First-principles data

compound, symmetry, system, measured, functional, atomic volume [A^3/atom]
Ge1 S4 Sb2, "I-4m2, #119", -, -, PET-OMat-S (machine-learned potential), 23.5
Hg1 Pb3 S1 Te3, "Pmm2, #25", -, -, PET-OMat-S (machine-learned potential), 33.6
Al2 B1 Ga1 N4, "Pmm2, #25", -, -, DFT-PBEsol, 9.4
WMoO4, Cmmm, -, -, PET-OMAD-S (machine-learned potential), 10.9
Fe1 Mn1 Ni2, "Imm2, #44", ε_biax = +1% in the (001) plane, -, DFT-PBEsol, 10.7
Pb3 Sn1 Te4, "P4/mmm, #123", ε_biax = +1.2% in the (001) plane, -, DFT-PBE, 35.6
10H-SiC, "P3m1, #156", -, volume = 10.34 Å³/atom (diffraction), PBE+D3(BJ), 10.3
AcCl3, P63/m, -, volume = 28.74 Å³/atom (diffraction), DFT-PBEsol, 28.1